Simulation summary

When GST124 (space group R3m) is calculated with vdW-DF2, the average volume per atom is 37.8 Å3/atom.
We ran SevenNet-0 (machine-learned potential) on RuRh (space group C2/m) and found that its average volume per atom is 14.1 Å3/atom.
When YNbPd intermetallic (space group I4mm) is calculated with PET-OMat-S (machine-learned potential), the average volume per atom is 20.9 Å3/atom.
We ran SevenNet-l3i5+D3(BJ) (machine-learned potential) on α-quartz-type beryllium fluoride and found that its average volume per atom is 11.0 Å3/atom. In the lab, it shows a volume of 11.21 Å³/atom (100 K, diffraction).
When YSc4AlInN7 (space group Cm) is calculated with SevenNet-0 (machine-learned potential), the average volume per atom is 11.8 Å3/atom.
We ran SevenNet-0 (machine-learned potential) on ScGaAl2O6 (scandium gallium aluminum oxide) (space group R3) and found that its average volume per atom is 10.1 Å3/atom.
We ran PET-MAD-S 1.6 (machine-learned potential) on Al5InN6 (space group P31m) and found that its average volume per atom is 11.2 Å3/atom.
When Zn2Mg2SeTe3 (space group Pmm2) is calculated with MACE-MPA-0 (machine-learned potential), the average volume per atom is 30.4 Å3/atom.
When ordered LiBr0.25Cl0.75 (space group Pm-3m) is calculated with PET-OMat-S+D3(BJ) (machine-learned potential), the average volume per atom is 16.9 Å3/atom.
When In3GaAlP5 (indium gallium aluminum phosphide) (space group R3m) is calculated with SevenNet-0 (machine-learned potential), the average volume per atom is 24.1 Å3/atom.
When NaLiNb2O6 (space group R3) is calculated with DFT-r2SCAN, the average volume per atom is 11.3 Å3/atom.
When Be3LaYAs4 (space group P-6m2) is calculated with DFT-PBEsol, the average volume per atom is 22.4 Å3/atom.